DFT results

Formula & Symmetry & Case & Method & Result & experiment \\
\hline
Mg$_2$ZnO$_3$ & I4/mmm, no. 139 & (001)-plane biaxial strain: +0.75% & PBEsol on HSE06 bands + SOC & spherically averaged electron mobility μ$_n$ (300 K) 252.6 cm² V⁻¹ s⁻¹; average electron mobility μ$_e$ parallel to the strain plane at 300 K 255.9 cm² V⁻¹ s⁻¹; μ$_e$ at 300 K (⊥ strained plane) 246.0 cm² V⁻¹ s⁻¹ & - \\
InGaN2 & R3m & +0.5% uniaxial strain along [0001] & PBEsol on HSE06 bands + SOC & spherically averaged electron mobility μ$_n$ (300 K) 2646 cm² V⁻¹ s⁻¹; electron mobility parallel to the applied stress at 300 K 2842 cm² V⁻¹ s⁻¹; mean transverse electron mobility (⊥ to the loading axis, 300 K) 2547 cm² V⁻¹ s⁻¹; directionally averaged hole mobility at 300 K 84.81 cm² V⁻¹ s⁻¹; longitudinal hole mobility μ$_h$ (along the stress, T = 300 K) 33.82 cm² V⁻¹ s⁻¹; average hole mobility perpendicular to the stress at 300 K 110.3 cm² V⁻¹ s⁻¹ & - \\
zinc-blende InP & F-43m & +1.5% uniaxial strain along [001] & PBEsol on HSE06 bands + SOC & spherically averaged electron mobility μ$_n$ (300 K) 3797 cm² V⁻¹ s⁻¹; electron mobility parallel to the applied stress at 300 K 3745 cm² V⁻¹ s⁻¹; mean transverse electron mobility (⊥ to the loading axis, 300 K) 3823 cm² V⁻¹ s⁻¹; directionally averaged hole mobility at 300 K 210.3 cm² V⁻¹ s⁻¹; longitudinal hole mobility μ$_h$ (along the stress, T = 300 K) 181.1 cm² V⁻¹ s⁻¹; average hole mobility perpendicular to the stress at 300 K 224.9 cm² V⁻¹ s⁻¹ & unstrained InP (F-43m): electron mobility = 4600 cm²/(V s) (295 K), hole mobility = 150 cm²/(V s) (295 K) \\
zinc-blende AlP & F-43m & - & PBEsol on HSE06 bands + SOC & spherically averaged electron mobility μ$_n$ (300 K) 525.2 cm² V⁻¹ s⁻¹; directionally averaged hole mobility at 300 K 96.84 cm² V⁻¹ s⁻¹ & electron mobility = 80 cm²/(V s) (zincblende, 300 K, high-purity) \\
AlBN$_2$ & P$\bar{4}$m2, no. 115 & - & PBEsol on HSE06 bands + SOC & spherically averaged electron mobility μ$_n$ (300 K) 661.3 cm² V⁻¹ s⁻¹; electron mobility (⊥ c, 300 K) 774.4 cm² V⁻¹ s⁻¹; electron mobility parallel to c at 300 K 435.1 cm² V⁻¹ s⁻¹; directionally averaged hole mobility at 300 K 91.22 cm² V⁻¹ s⁻¹; μ$_h$ (⊥ c, 300 K) 104.3 cm² V⁻¹ s⁻¹; mobility of holes in the c direction at 300 K 65.08 cm² V⁻¹ s⁻¹ & - \\
zincblende CdTe & - & - & PBEsol on HSE06 bands + SOC & spherically averaged electron mobility μ$_n$ (300 K) 1287 cm² V⁻¹ s⁻¹; average electron mobility μ$_e$ parallel to the strain plane at 300 K 1287 cm² V⁻¹ s⁻¹; μ$_e$ at 300 K (⊥ strained plane) 1287 cm² V⁻¹ s⁻¹; directionally averaged hole mobility at 300 K 101.7 cm² V⁻¹ s⁻¹; ⟨μ$_h$⟩ in the strained plane (300 K) 101.7 cm² V⁻¹ s⁻¹; mobility of holes along the normal to the strained plane at T = 300 K 101.7 cm² V⁻¹ s⁻¹ & electron mobility = 1050 cm²/(V s) (300 K, low field), hole mobility = 100 cm²/(V s) (295 K) \\
zincblende AlAs & - & +3% strain applied along the [001] axis & PBEsol on HSE06 bands + SOC & spherically averaged electron mobility μ$_n$ (300 K) 473.9 cm² V⁻¹ s⁻¹; electron mobility parallel to the applied stress at 300 K 602.8 cm² V⁻¹ s⁻¹; mean transverse electron mobility (⊥ to the loading axis, 300 K) 409.5 cm² V⁻¹ s⁻¹; directionally averaged hole mobility at 300 K 300.9 cm² V⁻¹ s⁻¹; longitudinal hole mobility μ$_h$ (along the stress, T = 300 K) 219.6 cm² V⁻¹ s⁻¹; average hole mobility perpendicular to the stress at 300 K 341.5 cm² V⁻¹ s⁻¹ & unstrained AlAs (zincblende, F-43m): electron mobility = 294 cm²/(V s), hole mobility = 100 cm²/(V s) \\
zincblende BeS & F$\bar{4}$3m, no. 216 & +3% strain applied along the [111] axis & PBEsol on HSE06 bands + SOC & spherically averaged electron mobility μ$_n$ (300 K) 477.0 cm² V⁻¹ s⁻¹; electron mobility parallel to the applied stress at 300 K 484.2 cm² V⁻¹ s⁻¹; mean transverse electron mobility (⊥ to the loading axis, 300 K) 473.3 cm² V⁻¹ s⁻¹; directionally averaged hole mobility at 300 K 169.7 cm² V⁻¹ s⁻¹; longitudinal hole mobility μ$_h$ (along the stress, T = 300 K) 70.05 cm² V⁻¹ s⁻¹; average hole mobility perpendicular to the stress at 300 K 219.6 cm² V⁻¹ s⁻¹ & - \\